revPBE+D3(BJ) run on LuGa₂AlO₆ (R3, no. 146) (remark: doubtful: it includes the strain energy of another functional's geometry) finished: formation energy = -2.5 eV per atom
DFT-PBE run on Pr₂VB₂ (P4₂/mnm, no. 136) finished: lattice constant a = 6.033 Å, lattice constant c = 10.76 Å
DFT-PBE run on BeY₃PS₄ (P-43m, no. 215) finished: elastic constant C44 = 43.84 GPa
EAM (force field) run on TiWAl6 (C2/m), -1.5% uniaxial strain along [010] finished: volume = 17 Å³ per atom
DFT-PBE run on Cu3Au-type NaPb₃ finished: volume = 30 Å³ per atom [observed: volume 28.93 Å³/atom (diffraction)]
DFT-PBEsol run on H₂NbBiO₆ (R-3, no. 148) (remark: doubtful) finished: hole mass (harmonic mean over directions) = 0.914 m_e
r2SCAN+D3(BJ) run on beta-GaSe (P63/mmc) finished: energy relative to the P-6m2 structure = -0.02 meV/atom
PBE0@PBE run on Hf₅SiN₈ (F-43m, no. 216) finished: calculated smallest direct gap = 2.924 eV
DFT-HSE06 run on GeS, sheet finished: calculated smallest direct gap = 2.646 eV
DFT (LDA) run on Ag (Im-3m) finished: mean Fermi velocity = 13.93 10⁵ m/s
DFT-PBE run on Y3TlZnP4 (P-43m), -0.8% uniaxial strain along [111] finished: volume = 30 Å³ per atom
DFT-PBEsol run on TaTiN₂ (Imm2, no. 44) finished: density of states within about 0.2 eV of the Fermi level = 0.676 states/eV per atom, mean Fermi velocity = 2.495 10⁵ m/s
DFT-PBEsol run on Sc₅AlN₆ (P2/m, no. 10), uniaxial [001] strain of -2% finished: longest distance from N to its first shell of neighbours = 2.243 Å, mean transverse strain = 0.384 %
DFT-PBEsol run on MgZnO₂ (Cm, no. 8), under biaxial strain of +0.75% in the (001) plane finished: longest distance from O to its first shell of neighbours = 2.000 Å, strain normal to the (001) plane = -0.829 %
PBE+D3 run on Ba₂HgGa₂O₆ (R-3m, no. 166) finished: mean electron effective mass = 0.22 electron masses
PET-OMat-S (machine-learned potential) run on SrIn₂Ag (P4/mmm, no. 123) finished: bulk modulus = 38 GPa
DFT-PBEsol run on ScGaN₂ (R-3m, no. 166) finished: calculated band gap = 1.4 eV
DFT-PBEsol run on AuIn (P4/mmm), started as P4/mmm finished: volume = 20 Å³ per atom
DFT-PBEsol run on Nd₂Li₃Ag (R-3m, no. 166) finished: volume = 22 Å³ per atom
DFT (LDA) run on VCuI₂F (P2/m, no. 10) finished: volume = 22 Å³ per atom
MACE-MPA-0+D3(BJ) (machine-learned potential) run on GaBN₂ (Pmm2, no. 25) finished: formation energy = -0.5 eV per atom
DFT (LDA) run on MnCoNi₂ (C2/m, no. 12) finished: net magnetic moment = 0.2 μB per atom
PBE0@PBE run on wurtzite AlP (P6₃mc, no. 186) finished: calculated smallest direct gap = 3.886 eV [observed: AlP (cubic, F-43m): smallest direct gap 3.6 eV (4.2 K, at Γ point)]
PET-OMat-S (machine-learned potential) run on Zr₂VCN₂ (P-3m1, no. 164) finished: formation energy = -1.2 eV per atom
PBE+D3(BJ) run on Sn₂SSe₃ (P3m1, no. 156), under biaxial strain of -2.25% in the (0001) plane finished: lattice constant a = 3.712 Å, lattice constant c = 12.17 Å, density = 5.790 g/cm³, mean distance to the nearest neighbour = 2.663 Å, shortest distance from S to its first shell of neighbours = 2.601 Å, longest distance from S to its first shell of neighbours = 2.601 Å
DFT-PBEsol run on KBC₇ (Amm2, no. 38) finished: formation energy = -0.1 eV per atom
DFT (LDA) run on orthorhombic CoTe₂ (Pnnm, no. 58) finished: formation energy = -0.2 eV per atom [observed: formation enthalpy -19.5 kcal/mol, or -0.282 eV/atom (measured at 603-723 K, corrected to 298 K with estimated heat capacity change, emf cell)]
MACE-MPA-0 (machine-learned potential) run on TiC₃O₈ (C2, no. 5) finished: lowest optical phonon at the zone centre (negative if imaginary) = 115.8 cm⁻¹
DFT (LDA) run on CdSn5S6 (Pm), -0.75% biaxial strain in the (010) plane finished: calculated smallest direct gap = 0.712 eV
DFT-PBEsol run on NiV₂O₆, 2D sheet, ε_biax = +0.5% in plane finished: electron affinity = 5.3 eV
DFT (LDA) run on BaSrTi₂O₆ (P4mm, no. 99), (110) plane strained biaxially by +2%, remaining dimensions unchanged finished: calculated smallest direct gap = 2.144 eV [observed: BaSrTi2O6 (alloy, Pm-3m): smallest direct gap 3.96 eV (film, optical transmittance)]
PET-OMAD-S (machine-learned potential) run on TiSiC₂ (P3m1, no. 156) finished: formation energy = -0.1 eV per atom